Simulation summary

[PET-MAD-S 1.6 (machine-learned potential)] SnZnPbMgTe4 (P2/m, No. 10), constrained to the MgPbCdSnTe4 lattice (remark: without LO-TO splitting): top optical phonon = 175 cm⁻¹
[DFT (PBEsol)] Ca3BAsO3 (P63/mmc, No. 194) (remark: without LO-TO splitting): top optical phonon = 1286 cm⁻¹
[HSE06+D3(BJ)] CuC2NH2Br (P-1, No. 2), (010)-plane biaxial strain: -1.2% (remark: without LO-TO splitting): top optical phonon = 3226 cm⁻¹
[DFT-LDA] ScTlF6 (R-3, No. 148), pressure: 5 GPa (remark: without LO-TO splitting): top optical phonon = 583 cm⁻¹
[PET-MAD-S 1.6 (machine-learned potential)] Zn3PbS3Te (P3m1, No. 156), constrained to the HgZn3S3Te lattice (remark: without LO-TO splitting): top optical phonon = 361 cm⁻¹
[HSE06 hybrid DFT] MoSi2-type Pd2Hf (remark: without LO-TO splitting): top optical phonon = 191 cm⁻¹
[DFT (PBEsol)] Rb2Li2ThO4 (C2/m), +1.5% biaxial strain in the (010) plane (remark: without LO-TO splitting): top optical phonon = 553 cm⁻¹
[DFT (PBEsol)] ZnSn3Se4 (Amm2, No. 38), constrained to the Cd3ZnSe4 lattice (remark: without LO-TO splitting): top optical phonon = 220 cm⁻¹
[DFT (PBEsol)] AgPtCd2 (Pmmm, No. 47) (remark: without LO-TO splitting): top optical phonon = 163 cm⁻¹
[SevenNet-l3i5 (machine-learned potential)] Ba2TlTaO6 (Fm-3m) (remark: without LO-TO splitting): top optical phonon = 756 cm⁻¹
[DFT-LDA] tetragonal barium peroxide, +1.5% strain applied along the [001] axis (remark: without LO-TO splitting): top optical phonon = 928 cm⁻¹ [expt.: unstrained BaO2 (I4/mmm): highest zone-centre phonon 843 cm⁻¹ (powder, Raman)]
[r2SCAN+D3(BJ)-ATM] Ga2ScYN4 (C2/m, No. 12), constrained to the YScIn2N4 lattice (remark: without LO-TO splitting): top optical phonon = 581 cm⁻¹